Simulation summary

According to r²SCAN, ZrN (P6_3/mmc) has an average volume per atom of 13 Å³/atom. Experimentally, ZrN (Fm-3m) has a volume of 11.99 Å³/atom (diffraction).
At the PBEsol level, MgZnO2 (P3m1) (+2% biaxial strain in the (0001) plane) (remark: without LO-TO splitting) shows a highest optical phonon frequency at Γ of 518 cm-1.
At the PET-OMat-S (machine-learned potential) level, Ni3Si (Pm-3m) (+3.6% (111) biaxial strain, out-of-plane dimension fixed) (remark: without LO-TO splitting) shows a highest optical phonon frequency at Γ of 284 cm-1.
At the r²SCAN level, O3-CoNaO2 shows a length of lattice vector a of 2.885 Å, a cell length c of 15.44 Å, a D_calc of 5.099 g/cm3 and an average distance from each atom to its closest neighbor of 2.027 Å. As measured, it has a = 2.889, c = 15.609 Å (O3 three-layer trigonal, single crystal, hexagonal setting, single-crystal diffraction).
According to PET-MAD-S 1.6 (machine-learned potential), ordered GaAs0.75P0.25 (Cm) ((001) plane strained biaxially by -3%) has an energy difference ΔE with respect to the unstrained lattice of 17.72 meV/atom and an average in-plane stress (σxx + σyy)/2 (tensile > 0) of -4.431 GPa.
At the rev-vdW-DF2 level, ZnSiN2 (P-6m2) (pressure: 8 GPa) shows a length of lattice vector a of 3.151 Å, a cell length c of 5.101 Å, a D_calc of 4.599 g/cm3, an average distance from each atom to its closest neighbor of 1.819 Å, a smallest first-neighbour distance of silicon of 1.819 Å and a longest Si bond length in the first coordination shell of 1.819 Å.
According to rVV10, ordered W0.5Mo0.5STe (P3m1) has a length of lattice vector a of 3.400 Å, a cell length c of 13.23 Å, a D_calc of 7.509 g/cm3 and an average distance from each atom to its closest neighbor of 2.560 Å.
According to SevenNet-l3i5 (machine-learned potential), Al2YLaO6 (P4/mmm) (+0.8% strain applied along the [001] axis) has an energy difference ΔE with respect to the unstrained lattice of 0.501 meV/atom and a uniaxial tensile stress (negative in compression) of 1.876 GPa.
According to BKS (force field), SiO2 (P6_522) (+1.5% strain applied along the [0001] axis) has an average volume per atom of 18 Å³/atom. Experiment gives unstrained SiO2 (P3121) a volume of 12.58 Å³/atom (diffraction).
According to LDA, CoNi3GeSi3 (Pm) (-1.2% biaxial strain in the (001) plane) has a near-Fermi-level density of states (DOS, window half-width ≈ 0.2 eV) of 0.267 states/eV per atom, an energy difference ΔE with respect to the unstrained lattice of 3.477 meV/atom and an average in-plane stress (σxx + σyy)/2 (tensile > 0) of -4.021 GPa.
At the HSE06@PBE level, NaLiAl2O4 (Pc) (-2% biaxial strain in the (100) plane) shows a calculated lowest direct bandgap of 6.186 eV.
According to r²SCAN, ordered In0.4Ga0.6As (R3m) has a formation energy of -0.4 eV per atom.
At the PW91 level, an atomically thin sheet of HfSSe (biaxially strained in plane by +0.8%) (remark: without LO-TO splitting) shows a highest optical phonon frequency at Γ of 296 cm-1.
At the LAK level, VLi8O6 (R-3) (pressure: 2.5 GPa) shows a calculated E_gap of 0.0 eV.
At the PBEsol level, Sr2ZrHfO6 (Pmm2) (on the lattice of Sr2ZrTiO6) (remark: doubtful) shows a hole effective mass mh* harmonically averaged over directions of 1.285 m₀.
According to r²SCAN, AlVNiO4 (Imma) has a net magnetization of 0.0 μB per atom.